According to r2SCAN+D3(BJ), C10H24P2O4 (space group C2/m) (-2% uniaxial strain parallel to [001]) has an average volume per atom of 9.3 A^3/atom.

At the AM05 level, Cu3Fe4O12Y (space group Im-3) (magnetic configuration: parallel) (remark: doubtful) shows an average volume per atom of 9.1 A^3/atom. When Cu3Fe4O12Y (Im-3) is measured, the volume is 9.76 Å³/atom (300 K, diffraction).

According to GGA-PBEsol, AlCo5Cu (space group I4mm) (biaxially strained by +1.6% in the (001) plane) has an average volume per atom of 10.9 A^3/atom.

According to r²SCAN, BaO3Ti (space group P21/m) has an average volume per atom of 19.2 A^3/atom. In experiments on BaO3Ti (R3m), the volume is 12.84 Å³/atom (diffraction).

According to r2SCAN+D3(BJ), C9H5N (space group P-1) (at p = 1.5 GPa) has an average volume per atom of 9.7 A^3/atom. Measurements on C9H5N (P-1) at ambient pressure find a volume of 11.57 Å³/atom (173 K, diffraction).

At the GGA-PBEsol level, Cu4Ta3 (space group I4/mmm) shows an average volume per atom of 14.1 A^3/atom.

According to r²SCAN, CaRhSe3 (space group Cmcm) (-1% biaxial strain in the (001) plane) has an average volume per atom of 20.7 A^3/atom.

At the LDA level, Al2B6Sc (space group P6/mmm) shows an average volume per atom of 8.6 A^3/atom.

According to r²SCAN, La2O7Zr2 (space group C2/m) (biaxially strained by +3% in the (001) plane) has an average volume per atom of 18.6 A^3/atom. In experiments on unstrained La2O7Zr2 (Fd-3m), the volume is 14.35 Å³/atom (diffraction).

At the rVV10 level, C12H4I4Se2S4 (space group P-1) (at 6 GPa) shows an average volume per atom of 14.8 A^3/atom.

At the PET-MAD-S 1.6 (machine-learned potential) level, CoIn3 (space group P42/mnm) shows an average volume per atom of 20.4 A^3/atom. When it is measured, the volume is 20.70 Å³/atom (diffraction).

According to r²SCAN, Ag4PtCu3 (space group C2/m) has an average volume per atom of 15.0 A^3/atom.

At the MACE-MPA-0 (machine-learned potential) level, GdIn2MgPd4 (space group R-3m) shows an average volume per atom of 18.6 A^3/atom.

At the GGA-PBEsol level, Y4N2STeSe (space group P1) shows an average volume per atom of 22.3 A^3/atom.

According to HSE, HfNTa2 (space group P4/nmm) has an average volume per atom of 15.1 A^3/atom.

According to PET-OMat-S (machine-learned potential), BaSb3 (space group P21/c) has an average volume per atom of 37.4 A^3/atom.